Calculated properties

Crystal & Space group & Case & Functional & Remark & Highest zone-center phonon frequency [cm-1] & expt. \\
\hline
BaSrSn2S6 & Amm2 & - & GGA-PBEsol & without LO-TO splitting & 327 & - \\
Hg₄Mg₃Se₂Te₅ & No. 160 & - & r²SCAN & without LO-TO splitting & 292 & - \\
MgZn4Se3Te2 & R3m & +2% biaxial strain in the (0001) plane, other dimensions held & r²SCAN & without LO-TO splitting & 298 & - \\
MgRh₅ & No. 155 & -1.2% equibiaxial strain in (0001) & GGA-PBEsol & without LO-TO splitting & 340 & - \\
SrBaNI & P63mc & - & r²SCAN & without LO-TO splitting & 407 & - \\
Ti₃Nb₂Pd & No. 123 & - & GGA-PBEsol & without LO-TO splitting & 259 & - \\
RuIr₂ & No. 164 & - & PET-OMAD-S (machine-learned potential) & without LO-TO splitting & 225 & - \\
SrCuGa & No. 194 & - & HSE & without LO-TO splitting & 166 & - \\
YRu2GaSi & I4mm & - & GGA-PBEsol & without LO-TO splitting & 408 & - \\
Ga₃AlPAs₃ & No. 25 & under uniaxial strain of +1.5% in the [010] direction, other dimensions fixed & r²SCAN & without LO-TO splitting & 413 & - \\
NbAl3 & P4/mmm & - & r²SCAN & without LO-TO splitting & 308 & - \\
NiAs-type AlAs & No. 194 & uniaxial strain ∥ [0001]: -1% & LDA & without LO-TO splitting & 411 & unstrained AlAs (zinc blende, F-43m): highest zone-centre phonon 363 cm⁻¹ (Raman) \\
SrPt2Cu3 & P6/mmm & on the lattice of SrPt2Au3 & SevenNet-l3i5 (machine-learned potential) & without LO-TO splitting & 137 & - \\
GaB₃N₃As & No. 156 & - & HSE12s & without LO-TO splitting & 1149 & - \\
SrZn2F6 & C2/m & +2.4% biaxial strain in the (001) plane & r²SCAN & without LO-TO splitting & 471 & - \\
Rb4Na2AsP & P-6m2 & on the lattice of K4Na2AsP & GGA-PBEsol & without LO-TO splitting & 181 & - \\